formula  space group  case  functional  remark  result  experiment
tetragonal Pd4PtZn5 intermetallic  P4/mmm, No. 123  -  r2SCAN  -  principal component of the electric field gradient at the platinum site 14.5 ×10²¹ V/m²; asymmetry parameter of the electric field gradient at Pt 0.00  -
Cu3GaAl2Se6  C2  -  HSE06 with spin–orbit coupling  -  intrinsic thermopower at 900 K -705 μV K⁻¹  -
monoclinic lanthanum iridium germanide La4IrGe  P2_1/m, No. 11  recoil-free γ-ray resonance absorption by iridium-193  r2SCAN  -  QS(Ir) -4.22 mm/s; principal component of the electric field gradient at the iridium site -24.7 ×10²¹ V/m²; asymmetry parameter of the electric field gradient at Ir 0.83  -
tetragonal NbRuPtZn intermetallic  I-4m2, No. 119  -  r2SCAN  -  magnitude of C_Q(Zn) 0.191 MHz; highest Zn NQR frequency 0.057 MHz  -
tetragonal barium strontium osmium oxide Ba2SrOsO6  I4/m, No. 87  -  r2SCAN  -  principal component of the electric field gradient at the osmium site -17.2 ×10²¹ V/m²; asymmetry parameter of the electric field gradient at Os 0.00; magnitude of C_Q(Os) 358 MHz; highest Os NQR frequency 179 MHz  -
RbFeMo2O8  P-3m1  -  LDA  -  net magnetization 0.08 μB/atom  -
cubic calcium gold silicide Ca2Au6Si  Fm-3m, No. 225  recoil-free γ-ray resonance absorption by gold-197  r2SCAN  -  QS(Au) -1.46 mm/s; principal component of the electric field gradient at the gold site -13.7 ×10²¹ V/m²; asymmetry parameter of the electric field gradient at Au 0.00  -
monoclinic V2Fe3Pt4 intermetallic  C2/m, No. 12  -  r2SCAN with spin–orbit coupling  -  magnetocrystalline anisotropy coefficient 0.93 MJ/m³; magnetic anisotropy ΔE 0.15 meV per magnetic atom; μ₀H_a 4.2 T; hardness parameter κ 1.93; BH_max limit 62 kJ/m³  -
R3m GeTe(11-20) on P-3m1 CaMg2As2(10-11)  -  -  r2SCAN+rVV10 with HSE06 band edges  this method missed its lab check  valence band offset ΔE_v (positive if lower in the substrate) -0.02 eV  -
β-GaSe  P63/mmc  holes  HSE06 with spin–orbit coupling  -  S (600 K, doping 1e+21 cm⁻³) 42 μV K⁻¹  -
corundum-type Mg4Nb2O9  -  F_O, 6f site at (0.29, 0, 0.25), at the chemical potential limit giving the lowest defect formation energy  r2SCAN with HSE06 band edges  further charges may be stable  defect formation energy with E_F halfway between the VBM and CBM -0.75 eV  -
tetragonal YAu2Ga2 intermetallic  I4/mmm, No. 139  -  r2SCAN  -  principal component of the electric field gradient at the gold site -19.0 ×10²¹ V/m²; asymmetry parameter of the electric field gradient at Au 0.00; magnitude of C_Q(Au) 251 MHz; highest Au NQR frequency 125 MHz  -
monoclinic Na2As2Se5  C2/m, No. 12  -  r2SCAN+rVV10 shifted to the HSE06 gap  -  direct absorption coefficient at 589 nm 31 per μm  -
B2 YbZn  Pm-3m  -  r2SCAN  -  electron-phonon resistivity at 300 K 12.0 uOhm cm  -
monoclinic sodium zinc gold oxide Na3Zn2AuO6  C2/m, No. 12  -  r2SCAN  -  principal component of the electric field gradient at the gold site 1.64 ×10²¹ V/m²; asymmetry parameter of the electric field gradient at Au 0.53  -
tetragonal Nb2AuIn intermetallic  I4/mmm, No. 139  -  r2SCAN  -  principal component of the electric field gradient at the gold site -25.7 ×10²¹ V/m²; asymmetry parameter of the electric field gradient at Au 0.00  -
c-elemental silicon  -  Na_Si  HSE06  -  (+1/0) charge transition level above the VBM 0.41 eV; donor ionization energy (+1/0) 0.74 eV  Si (Fd-3m): defect level below the conduction band 0.0315 eV (for Na, donor, electrical)
orthorhombic bismuth indate (BiInO3)  Pcca, No. 54  -  r2SCAN with spin–orbit coupling  -  intrinsic carrier concentration at 900 K 2.8e+15 cm⁻³  -
K  Im-3m  -  AM05  -  bulk elastic modulus 3 GPa  bulk modulus 3.2 GPa (experimental value quoted from Kittel's table)
tetragonal barium lanthanum chromium oxide BaLa2Cr2O7  I4/mmm, No. 139  -  r2SCAN with spin–orbit coupling  -  magnetocrystalline anisotropy coefficient -0.038 MJ/m³; magnetic anisotropy ΔE -0.019 meV per magnetic atom  -
PdSnS  Pca21  -  HSE06 with spin–orbit coupling  -  intrinsic S_bb(300 K) 50 μV K⁻¹  -
amorphous LuNbO4 on 4H-SiC  -  -  r2SCAN  a learned potential made the glass  ρ (insulator) 6.423 g/cm3; insulator ε_∞ 3.965  -
tetragonal ZnSiSb2  I-42d, No. 122  Sb_Zn  DD-RSH-CAM  further charges may be stable  (+2/+1) charge transition level above the VBM 0.15 eV; (+2/+1) charge transition level below the CBM 0.94 eV; (+1/-1) charge transition level above the VBM 0.63 eV; (+1/-1) charge transition level below the CBM 0.46 eV  -
Sb4SiTe7  P-3m1  holes  r2SCAN with spin–orbit coupling  The undoped crystal's own electrons and holes change the coefficient by 10 μV/K or more up to 10¹⁸ per cm³ at 300 K, up to 10¹⁹ at 600 K and up to 10²⁰ at 900 K, and the second set's often at heavier doping and lower temperature too. Those values hang on the gap, and on giving electrons and holes the same relaxation time. r2SCAN usually makes a gap too narrow. HSE06 gives these bands a gap of 0.08 eV  S (600 K, doping 1e+18 cm⁻³) 91 μV K⁻¹; S (600 K, doping 1e+21 cm⁻³) 37 μV K⁻¹  -
LaCuOSe  P4/nmm  Zr on La's site, in the growth that favours it most  r2SCAN with HSE06 band edges  further charges may be stable  formation energy in the +1 charge state with the Fermi level at the valence band maximum 0.08 eV  -
Ru2Si on Ga2AsSb(001)  -  -  r2SCAN with HSE06 band edges  this method failed a lab check: a barrier's change between two contacts on one III–V crystal; this method failed a lab check: a barrier's change between two nitrides or other such compounds on Si or Ge  E_c − E_F at the interface 0.03 eV; E_F − E_v at the interface 0.39 eV  -
tetragonal vanadium copper antimonide VCuSb  I4/mmm, No. 139  -  r2SCAN  The state that began with all its spins parallel has lost its moments, and lies 64 meV per spin above this order in r2SCAN, which is far less than parallel spins do in the model. So its spins don't follow the model, and none of these values can be relied on  lowest magnon velocity 58 km/s  -
rhombohedral LaCo2Cu intermetallic  R-3m, No. 166  -  r2SCAN with spin–orbit coupling  -  magnetocrystalline anisotropy coefficient -0.19 MJ/m³; magnetic anisotropy ΔE -0.043 meV per magnetic atom  -
orthorhombic CoZnGa intermetallic  Pmmm, No. 47  -  r2SCAN  -  stiffness coefficient c55 39.1 GPa  -
tetragonal gallium aluminum antimonide Ga2AlSb3  I-4m2, No. 119  Sb_Al  HSE06  -  (+2/+1) charge transition level above the VBM 0.43 eV; (+2/+1) charge transition level below the CBM 0.75 eV; (+1/0) charge transition level above the VBM 0.87 eV; donor ionization energy (+1/0) 0.31 eV  -
cubic strontium hafnium technetium oxide Sr2HfTcO6  Fm-3m, No. 225  -  r2SCAN with spin–orbit coupling  -  technetium orbital moment m_orb for S ∥ c -0.046 μ_B; oxygen orbital moment m_orb for S ∥ c 0.003 μ_B; orbital moment of Tc for a-axis magnetisation -0.045 μ_B; orbital moment of O for a-axis magnetisation 0.002 μ_B  -
monoclinic Cu2SiSe3  Cc, No. 9  -  GW (G0W0@r2SCAN)  -  calculated direct band gap 1.36 eV; calculated energy gap including spin-orbit interaction 1.34 eV; calculated direct gap E_g,dir with spin-orbit coupling included 1.34 eV  -